Simulation summary

| Crystal | Space group | Case | Functional | Remark | Result | measured |
|---|---|---|---|---|---|---|
| Nb₂RuCu | Fm-3m | - | WC | - | density of states within about 0.2 eV of the Fermi level 1.286 states/eV per atom; mean Fermi velocity 2.489 10⁵ m/s | - |
| Sn₅GeSi₃C | Cm | -4.5% equibiaxial strain in (001) | hybrid DFT (HSE06) | - | density of states within about 0.2 eV of the Fermi level 0.050 states/eV per atom; energy relative to the unstrained cell 42.87 meV/atom; mean in-plane stress, positive in tension -6.476 GPa | - |
| TiPd₇ | Fm-3m | +3% equibiaxial strain in (001) | WC | - | density of states within about 0.2 eV of the Fermi level 1.059 states/eV per atom | - |
| Y₂CuAl | P4/mmm | - | hybrid DFT (HSE06) | - | density of states within about 0.2 eV of the Fermi level 0.473 states/eV per atom; mean Fermi velocity 4.666 10⁵ m/s; shear modulus (Hill average) 41.57 GPa; Young's modulus (Hill average) 103.1 GPa; elastic constant C11 107.9 GPa; elastic constant C12 36.94 GPa | - |
| ReB2-type RuB2 | P63/mmc | - | r2SCAN-L | - | density of states within about 0.2 eV of the Fermi level 0.390 states/eV per atom | - |
| CdCu | P-6m2 | in the unit cell of AuCu | hybrid DFT (HSE06) | - | density of states within about 0.2 eV of the Fermi level 0.247 states/eV per atom; mean Fermi velocity 14.23 10⁵ m/s | - |
| Sc₃Ni₂Zn | P4/mmm | - | r2SCAN-L | - | density of states within about 0.2 eV of the Fermi level 0.654 states/eV per atom | - |
| FeGeF6 | R-3 | - | LDA+U | doubtful: the run may have ended in a false, metastable or unconverged electronic or spin state | density of states within about 0.2 eV of the Fermi level 0.629 states/eV per atom; spin polarisation near the Fermi level -99.98 % | - |
| TaW₂Ru | F-43m | - | optB88-vdW | - | density of states within about 0.2 eV of the Fermi level 0.747 states/eV per atom; mean Fermi velocity 4.150 10⁵ m/s | - |
| PbTe₃ | P4/mmm | in the unit cell of SnTe₃ | DFT (r2SCAN) | doubtful | density of states within about 0.2 eV of the Fermi level 0.411 states/eV per atom; mean Fermi velocity 10.71 10⁵ m/s | - |
| ScZrSi2P2 | P4mm | on the lattice of ScZrSi2As2 | r2SCAN+SOC | doubtful | density of states within about 0.2 eV of the Fermi level 0.484 states/eV per atom | - |
| CaCo₃B | Pm-3m | - | r2SCAN+rVV10 | - | density of states within about 0.2 eV of the Fermi level 0.482 states/eV per atom; spin polarisation near the Fermi level -12.42 %; largest spin moment on one atom 1.553 μB | - |
| rocksalt indium mononitride | Fm-3m | -2.4% biaxial strain in (110), no Poisson relaxation | optB88-vdW | - | density of states within about 0.2 eV of the Fermi level 0.028 states/eV per atom; energy relative to the unstrained cell 19.24 meV/atom; mean in-plane stress, positive in tension -10.31 GPa | - |
| tetragonal iron hemiboride | - | - | DFT (r2SCAN) | - | density of states within about 0.2 eV of the Fermi level 0.464 states/eV per atom; spin polarisation near the Fermi level -52.81 %; largest spin moment on one atom 2.499 μB | ordered moment = 1.9 μB (tetragonal CuAl2-type, for Fe) |
| V₂Au | C2/m | -0.8% [001] uniaxial strain | DFT (PBEsol) | - | density of states within about 0.2 eV of the Fermi level 0.989 states/eV per atom; energy relative to the unstrained cell 0.295 meV/atom; uniaxial stress, positive in tension -0.761 GPa | - |
| PtCo₂Pd | P4mm | - | AM05 | - | density of states within about 0.2 eV of the Fermi level 0.987 states/eV per atom; mean Fermi velocity 3.704 10⁵ m/s; spin polarisation near the Fermi level -54.49 %; largest spin moment on one atom 1.816 μB | - |